DFT results

According to r²SCAN, ZrNiGe half-Heusler has a volume of 17 Å³ per atom.

At the r²SCAN level, MgCu2ZnGe2 (P4/nmm) shows a phonon-limited resistivity at 300 K along the best direction of 8.46 μΩ cm, a ratio of the highest to the lowest resistivity by direction of 1.83, a phonon-limited resistivity at 77 K by Ziman's formula in r2SCAN of 1.63 μΩ cm, a rise of the phonon-limited resistivity with temperature at 300 K in r2SCAN of 0.359 % per K, a Drude lifetime of the electrons at 300 K in r2SCAN of 13.6 fs and a plasma energy in r2SCAN of 6.02 eV.

At the HSE level, LiTlSe (Pnma) shows a volume of 24 Å³ per atom.

According to PBEsol, Reuss's bound at 300 K, MgB4 (Pnma) has a Reuss bulk modulus at 300 K by PBEsol of 153 GPa.

At the r²SCAN+rVV10 level, Ag2ZnTiS4 (I-4) (remark: without LO-TO splitting) shows a highest zone-center phonon of 410 cm⁻¹.

At the r²SCAN level, BaGa2SnSe6 (P1) shows a formation energy of -1.0 eV per atom.

According to r²SCAN, of the electrons alone, at long wavelengths, NaGeI3 (Cmc21) has a birefringence of 0.261 and a refractive index of 2.387.

At the r²SCAN level, Ac2FePdO6 (C2/m) shows a magnetic moment of 0.0 μB per atom.

At the r²SCAN+rVV10 level, NbMo2Al (P42/mmc) shows a volume of 16 Å³ per atom.

At the PBEsol, fully quasi-harmonic level, Ho3MgC (Pm-3m) shows a mean linear thermal expansion at 300 K in the full quasi-harmonic approximation by PBEsol of 8.1 10⁻⁶/K.

When Na2SrSnS4 (trigonal, R3c) is measured, the density is 3.248 g/cm³ (calculated from X-ray cell). According to r²SCAN+rVV10, Na2SrSnS4 (Fmm2) has a density of 3.40 g/cm³, an energy above competing phases of 48 meV/atom and a cohesive energy of 3.86 eV/atom.

According to r²SCAN, Ba2MgGa3 (P6/mmm) has a volume of 31 Å³ per atom.

Experimentally, BiTaO4 (P-1) has a band gap of 2.77 eV (powder, UV-visible diffuse reflectance). According to HSE, BiTaO4 (C2/c) has a calculated least direct gap of 4.18 eV.

According to r²SCAN+rVV10, BaAg2GeSe4 (I222) has a magnetic moment of 0.0 μB per atom.

At the r²SCAN level, Th2TcAl3 (R-3m) shows a magnetic moment of 0.0 μB per atom.

At the r²SCAN level, CsUTaO6 (Pnma) shows a bulk modulus of 72 GPa.

According to r²SCAN+rVV10, CsCaLuF6 (F-43m) has a magnetic moment of 0.0 μB per atom.

At the r²SCAN level, Cs2WO4 (R3m) (remark: without LO-TO splitting) shows a highest zone-center phonon of 940 cm⁻¹.

According to r²SCAN, SrHg (Pm-3m) has a width of the clear window above the lowest plasmon of 0.00 eV, a width of the hyperbolic range of photon energy of 0.00 eV, a lightness L* of 86 and a least plasma energy over polarisations of 5.43 eV.

According to r²SCAN, from the optical spectrum, LiCuS4 (P21/c) has a plasma energy of the free electrons of 3.35 eV.

At the r²SCAN+rVV10 level, KInWO4 (C2/m) shows a volume of 19 Å³ per atom.

According to r²SCAN, with a core hole, RbNb4O6 (P4/mmm) has a mean O 1s binding energy with a core hole of 530.31 eV and a range of the O 1s binding energies over the sites of 1.97 eV.

At the r²SCAN level, Ba2PbWO6 (R-3) shows a volume of 16 Å³ per atom.

Experimentally, LuAlO3 (Pnma) has a refractive index of 1.94 (298 K, Ce-activated). At the r²SCAN with independent particles and HSE06's gap, at 589 nm level, LuAlO3 (R3c) shows a refractive index at 589 nm of 1.95.

In experiments on AlAs (F-43m), the formation enthalpy is -29 kcal/mol. According to r²SCAN, zinc-blende AlAs (F-43m) has a formation energy of -0.6 eV per atom.

According to HSE, Li2Hg2Te3 (Imm2) has a calculated band gap of 0.8 eV.

At the r²SCAN+rVV10 level, AgGaSiTe4 (I-4) shows a calculated least direct gap of 1.78 eV.

According to r²SCAN+rVV10, InGa2AsP2 (Cm) has a density of 4.80 g/cm³, an energy above competing phases of 33 meV/atom and a cohesive energy of 3.57 eV/atom.

According to r²SCAN, La2CeO4Cl2 (I4/mmm) has a volume of 17 Å³ per atom.

According to r²SCAN, La3MgON3 (R3m) has a magnetic moment of 0.0 μB per atom.

Measurements on WO3 (P21/c) find a density of 7.16 g/cm³ (specific gravity). At the r²SCAN+U level, hexagonal WO3 (P6/mmm) shows a density of 6.44 g/cm³.

At the r²SCAN level, CsCl-type ThSb shows a magnetic moment of 0.4 μB per atom.